Calculated properties

Crystal	Symmetry	Case	Theory	Remark	Result	measured
Al3N2P	P3m1	-	PBE	-	elastic Debye temperature 641.6 K	-
BN	P-6m2	-	GW (G0W0 from PBE)	-	calculated band gap 5.80 eV	optical gap 6.04 eV (deep-UV cryogenic micro-photoluminescence of the exciton)
thortveitite-type Mg2As2O7	C2/m	+2% uniaxial strain along [100]	HSE06@PBE	-	calculated band gap 4.91 eV	-
BiGaPt2	Pmmn	-	PBEsol	-	lowest optical phonon at the zone centre (negative if imaginary) 24.57 cm⁻¹	-
TiSiC2	P3m1	cell parameters taken from ZrSiC2	HSE06	-	calculated smallest direct gap 2.195 eV	-
CuAgMg	Imma	-2% [010] uniaxial strain	PBEsol	-	volume 16.2 Å³ per atom	-
CsSbP2	Fd-3m	-	LDA	-	formation energy 0.54 eV per atom	-
Mn4TaSc	P-6m2	(0001) in-plane biaxial strain of +2.4%	PBE	-	density of states within about 0.4 eV of the Fermi level 1.319 states/eV per atom	-
AlGa2YN4	Pm	(001) in-plane biaxial strain of -2.4%	LDA	-	lattice constant a 5.087 Å; lattice constant b 3.199 Å; lattice constant c 5.889 Å; density 5.395 g/cm³; mean distance to the nearest neighbour 1.916 Å; shortest distance from Y to its first shell of neighbours 2.108 Å	-
InGaScAlO6	R3	-	PBEsol	-	lattice constant a 5.169 Å; lattice constant c 13.75 Å; density 5.520 g/cm³; mean distance to the nearest neighbour 1.965 Å; shortest distance from Ga to its first shell of neighbours 1.965 Å; longest distance from Ga to its first shell of neighbours 2.114 Å	-
PbZn2Cd2GeO8	Pmm2	+4.5% [100]/[010] shear strain	PBE	-	energy relative to the unstrained cell 2.648 meV/atom; shear stress 1.433 GPa	-
CsCl	Pm-3m	-3% biaxial strain in the (110) plane	LDA	-	lowest optical phonon at the zone centre (negative if imaginary) 105.2 cm⁻¹; mean electronic relative permittivity 3.244	unstrained CsCl (Pm-3m): electronic permittivity 2.62 (square of refractive index)
beta-BiAgSe2	-	+3.6% [11-20] uniaxial strain	PBEsol	-	mean transverse strain -1.359 %	-
ordered HfGa0.75Al0.25	Pmmm	-	MACE-MPA-0 (machine-learned potential)	-	shear modulus (Hill average) 57.14 GPa; Young's modulus (Hill average) 145.9 GPa	-
L10 PdFe	-	pressurized to 7.5 GPa	PBEsol	-	lattice constant a 2.633 Å; lattice constant c 3.667 Å; density 10.60 g/cm³; mean distance to the nearest neighbour 2.613 Å; shortest distance from Pd to its first shell of neighbours 2.613 Å; longest distance from Pd to its first shell of neighbours 2.633 Å	PdFe (L1_0, P4/mmm) at ambient pressure: a = 2.73, c = 3.73 Å (small primitive tetragonal cell)
Ge4SSe2Te	Pm	+2% biaxial strain in the (001) plane, other dimensions held	r2SCAN+rVV10	-	hole mass (harmonic mean over directions) 0.463 m_e	-
TiF3	Pm-3m	-	LDA	-	net magnetic moment 0.25 μB per atom	-
HfSeTe	P-6m2	cell parameters taken from MoSeTe	r²SCAN	-	calculated band gap 0.00 eV	-
rock-salt CdTe	Fm-3m	-	r²SCAN	-	elastic constant C44 19.16 GPa; Poisson's ratio (Hill average) 0.318; longitudinal speed of sound in a polycrystal 3.446 km/s; transverse speed of sound in a polycrystal 1.781 km/s; elastic Debye temperature 195.1 K	CdTe (zincblende, F-43m): Poisson's ratio 0.41, longitudinal speed of sound 3.35 km/s, transverse speed of sound 1.7 km/s (300 K), Debye temperature 160 K (calorimetric, low-temperature limit)
Co2GeSi	Pmma	-	PBE	-	formation energy -0.18 eV per atom	-
33R-SiC	R3m	-	mBJ	-	mean electron effective mass 0.50 electron masses	SiC (phase not stated): electron mass 0.6 m_e (mean value)
Fe	Fm-3m	-	PBE	doubtful	elastic constant C44 246.4 GPa; Poisson's ratio (Hill average) 0.244; longitudinal speed of sound in a polycrystal 7.586 km/s; transverse speed of sound in a polycrystal 4.415 km/s; elastic Debye temperature 669.8 K	Fe (Im-3m): Poisson's ratio 0.293 (293 K, soft), longitudinal speed of sound 5960 m/s, transverse speed of sound 3230 m/s (from measured elastic properties), Debye temperature 477 K (0 K, from elastic constants)
Lu3NiGa5	P-62m	-	PBE	-	lattice constant a 6.789 Å; lattice constant c 4.175 Å; density 9.289 g/cm³; mean distance to the nearest neighbour 2.683 Å; shortest distance from Lu to its first shell of neighbours 2.770 Å; longest distance from Lu to its first shell of neighbours 3.562 Å	-
orthorhombic CrLuO3	-	(001) in-plane biaxial strain of +2%	PBEsol	not the ground state	net magnetic moment 0.60 μB per atom	-
Al6TeSe3S2	-	nanosheet, cell parameters taken from Ga6TeSe3S2	HSE06@PBE	doubtful	electron affinity 3.65 eV	-
alpha-quartz SiO2	P3121	at 10 GPa	non-SCC DFTB (tight binding)	-	lowest optical phonon at the zone centre (negative if imaginary) 140.6 cm⁻¹	-
VNb4N5	I4/m	-	SevenNet-l3i5 (machine-learned potential)	-	volume 10.6 Å³ per atom	-
ordered Hf0.25Ti0.75Si	P21/m	40% unlike-species pairs, P21/m ordering	LAK	doubtful: it includes the strain energy of another functional's geometry	energy relative to the P21/m order with 30% unlike pairs -1.555 meV/atom	-
ScY3O6	Cm	-	PBE	-	volume 13.3 Å³ per atom	-
AuYO2	P63/mmc	(0001) in-plane biaxial strain of -1.5%	PBE	-	lattice constant a 3.528 Å; lattice constant c 12.24 Å; density 8.004 g/cm³; mean distance to the nearest neighbour 2.098 Å; shortest distance from O to its first shell of neighbours 2.038 Å; longest distance from O to its first shell of neighbours 2.278 Å	-
ordered Ba0.5Ca0.5ZrO3	Cmmm	-	HSE06@PBE	-	calculated smallest direct gap 5.189 eV	-
SrPbTi2O6	P4mm	-	PBE	-	static dielectric constant 106.5	SrPbTi2O6 (alloy, P4mm): static permittivity 813 (298 K, dielectric measurement at 100 Hz)